{"formula": "PrVO3", "sg": "Pm-3m", "experiment": "volume = 11.77 Å³/atom (diffraction)", "xc": "SevenNet-l3i5 (machine-learned potential)", "volume per atom [Å³ per atom]": 12.2}
{"formula": "CdHgSSe", "sg": "Pmn21", "xc": "Stillinger-Weber (force field)", "volume per atom [Å³ per atom]": 26.4}
{"formula": "Cd₄ZnSeTe₄", "sg": "Cm", "xc": "r²SCAN", "volume per atom [Å³ per atom]": 32.4}
{"formula": "Nb₅Cr₄Fe", "sg": "P4/mmm", "xc": "SevenNet-l3i5 (machine-learned potential)", "volume per atom [Å³ per atom]": 14.8}